{"compound": "V3MnFe2", "space_group": "P-3m1, #164", "system": "double counting: fixed, bands: pbesol, kelvin: 600", "method": "PBEsol+DMFT at 600 K with a fixed double counting, paramagnetic", "paramagnetic DMFT band gap [eV]": 0.0, "m*/m_band (DMFT)": 2.09, "DMFT Sommerfeld coefficient per mole of formula units [mJ/(mol K²)]": 76.4, "largest PM-state long-lived site magnetic moment along one axis calculated with DMFT [Bohr magnetons]": 1.00, "maximum DMFT instantaneous local moment √⟨m_z²⟩ [Bohr magnetons]": 2.00}
{"compound": "VNiB", "space_group": "Cmcm, #63", "system": "double counting: fixed, bands: pbesol, kelvin: 600", "method": "PBEsol+DMFT at 600 K with a fixed double counting, paramagnetic", "paramagnetic DMFT band gap [eV]": 0.0, "m*/m_band (DMFT)": 1.34, "DMFT Sommerfeld coefficient per mole of formula units [mJ/(mol K²)]": 6.3, "largest PM-state long-lived site magnetic moment along one axis calculated with DMFT [Bohr magnetons]": 0.12, "maximum DMFT instantaneous local moment √⟨m_z²⟩ [Bohr magnetons]": 1.81}
{"compound": "Sc2TiPd4SbTe3", "space_group": "P-42m, #111", "system": "double counting: fixed, bands: pbesol, kelvin: 600", "method": "PBEsol+DMFT at 600 K with a fixed double counting, paramagnetic", "paramagnetic DMFT band gap [eV]": 0.0, "m*/m_band (DMFT)": 1.70, "DMFT Sommerfeld coefficient per mole of formula units [mJ/(mol K²)]": 25.6, "largest PM-state long-lived site magnetic moment along one axis calculated with DMFT [Bohr magnetons]": 0.90, "maximum DMFT instantaneous local moment √⟨m_z²⟩ [Bohr magnetons]": 1.73}
{"compound": "Ti8Fe16AlSi7", "space_group": "Fm-3m, #225", "system": "double counting: fixed, bands: r2scan, kelvin: 600", "method": "r²SCAN+DMFT at 600 K with a fixed double counting, paramagnetic", "paramagnetic DMFT band gap [eV]": 0.0, "m*/m_band (DMFT)": 1.27, "DMFT Sommerfeld coefficient per mole of formula units [mJ/(mol K²)]": 27.3, "largest PM-state long-lived site magnetic moment along one axis calculated with DMFT [Bohr magnetons]": 0.07, "maximum DMFT instantaneous local moment √⟨m_z²⟩ [Bohr magnetons]": 1.55}
{"compound": "MgVMo3N6", "space_group": "P6322, #182", "system": "double counting: fixed, bands: r2scan, kelvin: 600", "method": "r²SCAN+DMFT at 600 K with a fixed double counting, paramagnetic", "paramagnetic DMFT band gap [eV]": 0.0, "largest PM-state long-lived site magnetic moment along one axis calculated with DMFT [Bohr magnetons]": 1.00, "maximum DMFT instantaneous local moment √⟨m_z²⟩ [Bohr magnetons]": 1.78}
{"compound": "Co8Sn", "space_group": "I4/mmm, #139", "system": "double counting: fixed, bands: r2scan, kelvin: 600", "method": "r²SCAN+DMFT at 600 K with a fixed double counting, paramagnetic", "paramagnetic DMFT band gap [eV]": 0.0, "largest PM-state long-lived site magnetic moment along one axis calculated with DMFT [Bohr magnetons]": 0.63, "maximum DMFT instantaneous local moment √⟨m_z²⟩ [Bohr magnetons]": 1.54}
{"compound": "Ti3Mn4Ru2Ge3", "space_group": "I4/mmm, #139", "system": "u: 7.0, double counting: fixed, bands: r2scan, kelvin: 600", "method": "r²SCAN+DMFT at 600 K with U = 7 eV and a fixed double counting, paramagnetic", "paramagnetic DMFT band gap [eV]": 0.0, "largest PM-state long-lived site magnetic moment along one axis calculated with DMFT [Bohr magnetons]": 1.05, "maximum DMFT instantaneous local moment √⟨m_z²⟩ [Bohr magnetons]": 2.21}
{"compound": "trimanganese silicide", "space_group": "Pm-3n, #223", "system": "double counting: fixed, bands: pbesol, kelvin: 600", "method": "PBEsol+DMFT at 600 K with a fixed double counting, paramagnetic", "paramagnetic DMFT band gap [eV]": 0.0, "local magnetic moment at long times in dynamical mean-field theory [Bohr magnetons]": 2.01, "maximum DMFT instantaneous local moment √⟨m_z²⟩ [Bohr magnetons]": 2.73, "measured": "Mn3Si (Fm-3m): band gap 0 eV (a metal, no gap)"}
{"compound": "In2V3Mo6S18", "space_group": "P-1, #2", "system": "double counting: fixed, bands: pbesol, kelvin: 600", "method": "PBEsol+DMFT at 600 K with a fixed double counting, paramagnetic", "paramagnetic DMFT band gap [eV]": 0.0, "m*/m_band (DMFT)": 1.60, "DMFT Sommerfeld coefficient per mole of formula units [mJ/(mol K²)]": 29.3, "largest PM-state long-lived site magnetic moment along one axis calculated with DMFT [Bohr magnetons]": 0.60, "maximum DMFT instantaneous local moment √⟨m_z²⟩ [Bohr magnetons]": 1.93}
{"compound": "Ti7VRu16Ge8", "space_group": "Fm-3m", "system": "double counting: fixed, bands: r2scan, kelvin: 600", "method": "r²SCAN+DMFT at 600 K with a fixed double counting, paramagnetic", "paramagnetic DMFT band gap [eV]": 0.0, "largest PM-state long-lived site magnetic moment along one axis calculated with DMFT [Bohr magnetons]": 1.12, "maximum DMFT instantaneous local moment √⟨m_z²⟩ [Bohr magnetons]": 1.93}
{"compound": "Cr3GeC", "space_group": "Cmcm", "system": "double counting: fixed, bands: r2scan, kelvin: 600", "method": "r²SCAN+DMFT at 600 K with a fixed double counting, paramagnetic", "paramagnetic DMFT band gap [eV]": 0.0, "local magnetic moment at long times in dynamical mean-field theory [Bohr magnetons]": 0.97, "instantaneous local moment (DFT+DMFT) [Bohr magnetons]": 2.21}
{"compound": "GdFe3Si2", "space_group": "P6/mmm, #191", "system": "double counting: fixed, kelvin: 600", "method": "r²SCAN+DMFT at 600 K with a fixed double counting, paramagnetic", "paramagnetic DMFT band gap [eV]": 0.0}
{"compound": "TaCr2AlC2", "space_group": "P63/mmc, #194", "system": "double counting: fixed, bands: r2scan, kelvin: 600", "method": "r²SCAN+DMFT at 600 K with a fixed double counting, paramagnetic", "paramagnetic DMFT band gap [eV]": 0.0, "largest PM-state long-lived site magnetic moment along one axis calculated with DMFT [Bohr magnetons]": 0.85, "maximum DMFT instantaneous local moment √⟨m_z²⟩ [Bohr magnetons]": 2.12}
{"compound": "TiNb4Te8", "space_group": "P63/mmc, #194", "system": "double counting: fixed, bands: r2scan, kelvin: 600", "method": "r²SCAN+DMFT at 600 K with a fixed double counting, paramagnetic", "paramagnetic DMFT band gap [eV]": 0.0, "largest PM-state long-lived site magnetic moment along one axis calculated with DMFT [Bohr magnetons]": 0.78, "maximum DMFT instantaneous local moment √⟨m_z²⟩ [Bohr magnetons]": 1.74}
{"compound": "CrV2O7", "space_group": "I-4m2, #119", "system": "double counting: following, bands: pbesol, kelvin: 600", "method": "PBEsol+DMFT at 600 K, paramagnetic", "paramagnetic DMFT band gap [eV]": 0.0, "m*/m_band (DMFT)": 3.51, "DMFT Sommerfeld coefficient per mole of formula units [mJ/(mol K²)]": 126.7, "largest PM-state long-lived site magnetic moment along one axis calculated with DMFT [Bohr magnetons]": 1.88, "maximum DMFT instantaneous local moment √⟨m_z²⟩ [Bohr magnetons]": 2.36}
{"compound": "TiV2N3", "space_group": "Immm, #71", "system": "double counting: following, bands: r2scan, kelvin: 600", "method": "r²SCAN+DMFT at 600 K, paramagnetic", "paramagnetic DMFT band gap [eV]": 0.0}
{"compound": "Fe6H", "space_group": "P4/nmm", "system": "double counting: fixed, kelvin: 600", "method": "r²SCAN+DMFT at 600 K with a fixed double counting, paramagnetic", "paramagnetic DMFT band gap [eV]": 0.0}
{"compound": "Nb5Co3", "space_group": "Im-3m, #229", "system": "double counting: fixed, bands: pbesol, kelvin: 600", "method": "PBEsol+DMFT at 600 K with a fixed double counting, paramagnetic", "paramagnetic DMFT band gap [eV]": 0.0, "m*/m_band (DMFT)": 2.27, "DMFT Sommerfeld coefficient per mole of formula units [mJ/(mol K²)]": 66.2, "largest PM-state long-lived site magnetic moment along one axis calculated with DMFT [Bohr magnetons]": 0.86, "maximum DMFT instantaneous local moment √⟨m_z²⟩ [Bohr magnetons]": 1.75}
{"compound": "NiRh4In3", "space_group": "Im-3m", "system": "double counting: fixed, bands: r2scan, kelvin: 600", "method": "r²SCAN+DMFT at 600 K with a fixed double counting, paramagnetic", "paramagnetic DMFT band gap [eV]": 0.0, "largest PM-state long-lived site magnetic moment along one axis calculated with DMFT [Bohr magnetons]": 0.45, "maximum DMFT instantaneous local moment √⟨m_z²⟩ [Bohr magnetons]": 1.15}
{"compound": "Mn2ZnC", "space_group": "R-3m, #166", "method": "PBEsol+DMFT at 600 K with a fixed double counting, paramagnetic", "paramagnetic DMFT band gap [eV]": 0.0, "instantaneous local moment (DFT+DMFT) [Bohr magnetons]": 2.58, "local magnetic moment at long times in dynamical mean-field theory [Bohr magnetons]": 1.90}
{"compound": "ZnMnN2", "space_group": "P1", "system": "double counting: following, bands: r2scan, kelvin: 600", "method": "r²SCAN+DMFT at 600 K, paramagnetic", "paramagnetic DMFT band gap [eV]": 0.0, "local magnetic moment at long times in dynamical mean-field theory [Bohr magnetons]": 3.41, "instantaneous local moment (DFT+DMFT) [Bohr magnetons]": 3.66}
{"compound": "FeCoPd4Be6", "space_group": "P4/mmm, #123", "system": "double counting: fixed, bands: pbesol, kelvin: 600", "method": "PBEsol+DMFT at 600 K with a fixed double counting, paramagnetic", "paramagnetic DMFT band gap [eV]": 0.0, "m*/m_band (DMFT)": 1.75, "DMFT Sommerfeld coefficient per mole of formula units [mJ/(mol K²)]": 27.4, "largest PM-state long-lived site magnetic moment along one axis calculated with DMFT [Bohr magnetons]": 0.86, "maximum DMFT instantaneous local moment √⟨m_z²⟩ [Bohr magnetons]": 1.75}
{"compound": "CoNi2Cu2", "space_group": "R-3m, #166", "system": "double counting: fixed, bands: pbesol, kelvin: 300", "method": "PBEsol+DMFT at 300 K with a fixed double counting, paramagnetic", "paramagnetic DMFT band gap [eV]": 0.0, "m*/m_band (DMFT)": 2.32, "DMFT Sommerfeld coefficient per mole of formula units [mJ/(mol K²)]": 48.1, "largest PM-state long-lived site magnetic moment along one axis calculated with DMFT [Bohr magnetons]": 0.77, "maximum DMFT instantaneous local moment √⟨m_z²⟩ [Bohr magnetons]": 1.63}
{"compound": "Lu2Fe4GeSiC2", "space_group": "Pmma, #51", "method": "PBEsol+DMFT at 600 K with a fixed double counting, paramagnetic", "paramagnetic DMFT band gap [eV]": 0.0, "m*/m_band (DMFT)": 1.97, "DMFT Sommerfeld coefficient per mole of formula units [mJ/(mol K²)]": 65.6, "maximum DMFT instantaneous local moment √⟨m_z²⟩ [Bohr magnetons]": 1.85, "largest PM-state long-lived site magnetic moment along one axis calculated with DMFT [Bohr magnetons]": 0.70}
{"compound": "Fe2Rh", "space_group": "P-3m1, #164", "system": "double counting: fixed, bands: r2scan, kelvin: 600", "method": "r²SCAN+DMFT at 600 K with a fixed double counting, paramagnetic", "paramagnetic DMFT band gap [eV]": 0.0, "largest PM-state long-lived site magnetic moment along one axis calculated with DMFT [Bohr magnetons]": 2.57, "maximum DMFT instantaneous local moment √⟨m_z²⟩ [Bohr magnetons]": 2.80}
{"compound": "MnZr2Se4", "space_group": "C2/m, #12", "method": "PBEsol+DMFT at 600 K with a fixed double counting, paramagnetic", "paramagnetic DMFT band gap [eV]": 0.0, "maximum DMFT instantaneous local moment √⟨m_z²⟩ [Bohr magnetons]": 4.10, "largest PM-state long-lived site magnetic moment along one axis calculated with DMFT [Bohr magnetons]": 4.00}
{"compound": "α-Rh2As", "method": "PBEsol+DMFT at 600 K with a fixed double counting, paramagnetic", "paramagnetic DMFT band gap [eV]": 0.0, "m*/m_band (DMFT)": 1.14, "DMFT Sommerfeld coefficient per mole of formula units [mJ/(mol K²)]": 2.8, "maximum DMFT instantaneous local moment √⟨m_z²⟩ [Bohr magnetons]": 1.21, "largest PM-state long-lived site magnetic moment along one axis calculated with DMFT [Bohr magnetons]": 0.04}
{"compound": "Rh3RuO8", "space_group": "Immm, #71", "system": "double counting: following, bands: r2scan, kelvin: 600", "method": "r²SCAN+DMFT at 600 K, paramagnetic", "paramagnetic DMFT band gap [eV]": 0.0, "largest PM-state long-lived site magnetic moment along one axis calculated with DMFT [Bohr magnetons]": 1.48, "maximum DMFT instantaneous local moment √⟨m_z²⟩ [Bohr magnetons]": 2.14}
{"compound": "MgHfFe2Si2H2", "space_group": "P4mm, #99", "system": "double counting: fixed, bands: r2scan, kelvin: 600", "method": "r²SCAN+DMFT at 600 K with a fixed double counting, paramagnetic", "paramagnetic DMFT band gap [eV]": 0.0, "largest PM-state long-lived site magnetic moment along one axis calculated with DMFT [Bohr magnetons]": 0.62, "maximum DMFT instantaneous local moment √⟨m_z²⟩ [Bohr magnetons]": 1.73}
{"compound": "LiMn2O3", "space_group": "P-1", "system": "double counting: fixed, bands: pbesol, kelvin: 600", "method": "PBEsol+DMFT at 600 K with a fixed double counting, paramagnetic", "paramagnetic DMFT band gap [eV]": 0.9, "largest PM-state long-lived site magnetic moment along one axis calculated with DMFT [Bohr magnetons]": 4.70, "maximum DMFT instantaneous local moment √⟨m_z²⟩ [Bohr magnetons]": 4.73}
{"compound": "Sc8Fe3Ru4", "space_group": "Pm-3m, #221", "system": "u: 6.5, double counting: fixed, bands: r2scan, kelvin: 600", "method": "r²SCAN+DMFT at 600 K with U = 6.5 eV and a fixed double counting, paramagnetic", "paramagnetic DMFT band gap [eV]": 0.0, "m*/m_band (DMFT)": 1.35, "DMFT Sommerfeld coefficient per mole of formula units [mJ/(mol K²)]": 48.4, "largest PM-state long-lived site magnetic moment along one axis calculated with DMFT [Bohr magnetons]": 0.54, "maximum DMFT instantaneous local moment √⟨m_z²⟩ [Bohr magnetons]": 1.68}
{"compound": "Ba2RuNbO6", "space_group": "I41/amd", "system": "double counting: following, bands: pbesol, kelvin: 600", "method": "PBEsol+DMFT at 600 K, paramagnetic", "paramagnetic DMFT band gap [eV]": 0.0, "m*/m_band (DMFT)": 1.93, "DMFT Sommerfeld coefficient per mole of formula units [mJ/(mol K²)]": 16.0, "largest PM-state long-lived site magnetic moment along one axis calculated with DMFT [Bohr magnetons]": 0.58, "maximum DMFT instantaneous local moment √⟨m_z²⟩ [Bohr magnetons]": 1.39}